DFT results

ReMoO₆ (space group P4mm) was studied in PBE, where its a-axis lattice constant equals 5.343 Å and its c-axis lattice parameter equals 3.858 Å.
Hf incorporated on the Nb sublattice in TaNbC (space group P3m1) (1 out of 9) was studied in r2SCAN, where its a-axis lattice constant equals 3.128 Å, its c-axis lattice parameter equals 4.981 Å, its average distance from the impurity site to the 3 nearest atoms equals 2.254 Å and its ΔV/V (per-atom volumes) equals 0.663 %.
Within PBE+D3(BJ), TiSSe (space group P3m1) is found to have an a-axis lattice constant of 3.421 Å, a c-axis lattice parameter of 17.12 Å, a calculated density of 4.562 g/cc, a ⟨d_NN⟩ of 2.451 Å and an average interlayer spacing of 5.707 Å.
Within PBEsol, Co₂Sb (space group P4/nmm) is found to have an a-axis lattice constant of 3.713 Å, a c-axis lattice parameter of 6.003 Å, a calculated density of 9.613 g/cc, a ⟨d_NN⟩ of 2.478 Å and a shortest nearest-neighbor distance of 2.443 Å.
Sn incorporated on the Al sublattice in InGa₂AlSb₄ (space group Pmm2) (-1.6% (001) epitaxial strain ({001} in tetragonal indexing), dopant fraction 1/4) was studied in PBEsol, where its a-axis lattice constant equals 4.333 Å, its lattice constant b equals 4.337 Å, its c-axis lattice parameter equals 12.81 Å, its average distance from the impurity site to the 4 nearest atoms equals 2.835 Å and its ΔV/V (per-atom volumes) equals 1.404 %.
Within PBE+D3(BJ), Sb incorporated on the S sublattice (site 1 of 4) in Sn₃PtS₈ (space group P1̄) (1 out of 16) is found to have an a-axis lattice constant of 3.657 Å, a lattice constant b of 6.315 Å, a c-axis lattice parameter of 11.78 Å, an average distance from the impurity site to the 3 nearest atoms of 2.926 Å and a ΔV/V (per-atom volumes) of 1.245 %.
Within PBEsol, InGaAlSb₃ (space group P3m1) is found to have an a-axis lattice constant of 4.432 Å, a c-axis lattice parameter of 10.87 Å, a calculated density of 5.179 g/cc, a ⟨d_NN⟩ of 2.684 Å and a shortest nearest-neighbor distance of 2.659 Å.
Within rev-vdW-DF2, WSeTe (space group P6̄m2) (-0.5% biaxial strain in the (0001) plane) is found to have an a-axis lattice constant of 3.398 Å and a c-axis lattice parameter of 13.64 Å.
Within PBE+D3(BJ), Re incorporated on the Mo sublattice in TaMoS₃Se (space group P3m1) (1 out of 4) is found to have an a-axis lattice constant of 3.256 Å, a c-axis lattice parameter of 12.07 Å, an average distance from the impurity site to the 6 nearest atoms of 2.404 Å and a ΔV/V (per-atom volumes) of -1.093 %.
ThTiB₄ (space group Cmmm) was studied in r2SCAN, where its a-axis lattice constant equals 7.594 Å, its lattice constant b equals 9.727 Å and its c-axis lattice parameter equals 3.713 Å.
As incorporated on the S sublattice in AgInSSe (space group R3m) (1 out of 7) was studied in PBEsol, where its a-axis lattice constant equals 3.867 Å, its c-axis lattice parameter equals 19.01 Å, its average distance from the impurity site to the 6 nearest atoms equals 2.716 Å and its ΔV/V (per-atom volumes) equals 0.574 %.
Within PBEsol, fcc platinum is found to have an a-axis lattice constant of 3.917 Å, a calculated density of 21.57 g/cc, a ⟨d_NN⟩ of 2.769 Å and a shortest nearest-neighbor distance of 2.769 Å. In the lab, it shows a = 3.924 Å (fcc) and a density of 21450 kg/m³ (cubic, 293 K).
Within PBEsol, Au (gold) (space group Fm3̄m) is found to have an a-axis lattice constant of 4.078 Å, a calculated density of 19.29 g/cc, a ⟨d_NN⟩ of 2.883 Å and a shortest nearest-neighbor distance of 2.883 Å. As measured, it has a = 4.079 Å (fcc, 298 K, X-ray diffraction) and a density of 19.3 g/cm³ (native gold).
Bi incorporated on the Te sublattice (next to 2 Mo and 1 V) in Mo₃VS₂Te₆ (space group Pmm2) (16.7% Bi doping) was studied in rev-vdW-DF2, where its a-axis lattice constant equals 3.383 Å, its lattice constant b equals 14.20 Å, its c-axis lattice parameter equals 5.911 Å, its average distance from the impurity site to the 3 nearest atoms equals 2.904 Å and its ΔV/V (per-atom volumes) equals 0.679 %.
Within PBEsol, C substituting for N in α-LiH2N (space group I-4) (25% C) is found to have an a-axis lattice constant of 4.978 Å, a c-axis lattice parameter of 10.36 Å, an average distance from the impurity site to the 2 nearest atoms of 1.122 Å and a ΔV/V (per-atom volumes) of 4.143 %.
Within r2SCAN, Li₂CdPb (space group Fm3̄m) is found to have an a-axis lattice constant of 6.795 Å. As measured, Li2CdPb (Fm-3m) has a = 6.69 Å (diffraction).